Task: estimate the HSE06 result for scandium oxide (space group R-3).
Answer: calculated direct band gap 5.938 eV
As measured, Sc2O3 (Ia-3) has a band gap of 6.0 eV (approximate).

Task: estimate the WC result for TaZnGa2 (space group P4/mmm).
Answer: density of states within about 0.2 eV of the Fermi energy 0.492 states/eV per atom and ⟨v_F⟩ 6.342 10⁵ m/s

Task: estimate the LDA result for CoPt2Si6 (space group P-3m1) (remark: doubtful: it includes the strain energy of another functional's geometry).
Answer: heat of formation -0.53 eV/atom

Q: What does PET-OMAD-S (machine-learned potential) give for Cu3Sc3SiSe8 (space group P-4) (ε_biax = -3.6% in the (001) plane, all other strains zero) (remark: without LO-TO splitting)?
A: The highest Γ-point phonon frequency is 423 cm-1.

Task: estimate the PET-OMAD-S (machine-learned potential) result for Sn5Si7 (space group Cm) (under 3 GPa) (remark: without LO-TO splitting).
Answer: highest Γ-point phonon frequency 495 cm-1

Task: estimate the LDA result for CuTlGeS4 (space group I-4).
Answer: effective mass of electrons 0.13 m_0

Task: estimate the r2SCAN result for ordered GaP0.2Sb0.8 (space group Cm).
Answer: P-site bond length averaged over the 4 nearest neighbours 2.428 angstrom

Task: estimate the EAM (force field) result for FePd2Pt (space group P4/mmm).
Answer: volume 13.8 Å^3/atom

Q: What does HSE06 give for YScSe2 (space group Cm)?
A: The volume is 22.0 Å^3/atom.

Task: estimate the PBEsol on HSE06 bands + spin-orbit coupling result for GaAlS2Se (space group Cm) (-2.4% [010] uniaxial strain).
Answer: isotropic average of the electron mobility at T = 300 K 182.6 cm2/V·s, electron mobility μ_e in the loading direction at T = 300 K 178.4 cm2/V·s, average electron mobility perpendicular to the stress at 300 K 184.7 cm2/V·s, p-type carrier mobility at 300 K (orientational average) 17.63 cm2/V·s, 300 K mobility of holes in the loading direction 35.02 cm2/V·s and μ_p (⊥ stress, avg., 300 K) 8.940 cm2/V·s

Task: estimate the r2SCAN result for In3Al2GaSb6 (space group P31m) (+0.75% isotropic strain within the (0001) plane).
Answer: a 7.815 angstrom, c-axis length 7.374 angstrom, volumetric mass density 5.103 g/cc, ⟨d_NN⟩ 2.719 angstrom, shortest Al–neighbor distance in the first coordination shell 2.679 angstrom and longest Al–neighbour distance in the first coordination sphere 2.737 angstrom

Q: What does HSE06 give for Sr3In4 (space group Immm)?
A: The minimum optical phonon frequency ω_min at the Γ point (imaginary modes negative) is 40.55 cm-1.

Q: What does PBEsol give for NbNiGe (space group F-43m)?
A: The minimum optical phonon frequency ω_min at the Γ point (imaginary modes negative) is 212.4 cm-1.

Q: What does r2SCAN give for NaLiCdO2 (space group P3m1) (-3% isotropic strain within the (11-20) plane)?
A: The minimum optical phonon frequency ω_min at the Γ point (imaginary modes negative) is 123.0 cm-1, the average electronic part of the relative permittivity is 3.863 and the directionally averaged long-wavelength refractive index is 1.965.

Task: estimate the PET-OMat-S+D3(BJ) (machine-learned potential) result for NbAs2 (space group C2/m).
Answer: volume 17.8 Å^3/atom
When it is measured, the volume is 18.01 Å³/atom (295 K, diffraction).

Q: What does r²SCAN+rVV10 give for ordered GeS1.5Se0.5 (space group Pm) (-2% isotropic strain within the (100) plane)?
A: The a is 6.052 angstrom, the b is 3.393 angstrom, the c-axis length is 5.863 angstrom, the volumetric mass density is 4.419 g/cc, the ⟨d_NN⟩ is 2.405 angstrom and the shortest Ge–neighbor distance in the first coordination shell is 2.375 angstrom.

Q: What does PBEsol give for Ca2SF2 (space group I4/mmm)?
A: The static dielectric constant κ is 17.3.

Q: What does rVV10 give for Sr2SnI6 (space group C2/m)?
A: The volume is 44.0 Å^3/atom.

Task: estimate the AM05+SOC result for 1T-vanadium diselenide (space group P-3m1) (-1% [0001] uniaxial strain).
Answer: calculated electronic band gap 0.00 eV

Task: estimate the HSE06 result for lutetium pyrosilicate (space group C2/m) (under 8 GPa).
Answer: volume 12.0 Å^3/atom
In experiments on Lu2Si2O7 (C2/m) at ambient pressure, the volume is 12.51 Å³/atom (293 K, diffraction).

Task: estimate the HSE06+D3(BJ) result for TiV2SnS8 (space group P2/m).
Answer: heat of formation -1.04 eV/atom

Q: What does PET-MAD-S 1.6 (machine-learned potential) give for Ca2Br3F (space group Pn-3m) (remark: doubtful: the cell and its end members may not have kept one structure)?
A: The formation energy referenced to the Fm-3m phases of CaF2 and CaBr2 is 231.8 meV per atom.

Q: What does PBEsol give for LaLuV2O8 (space group I-4m2)?
A: The heat of formation is -3.04 eV/atom.

Task: estimate the BEEF-vdW result for BaSr3Sn2S8 (space group C2).
Answer: volume 29.6 Å^3/atom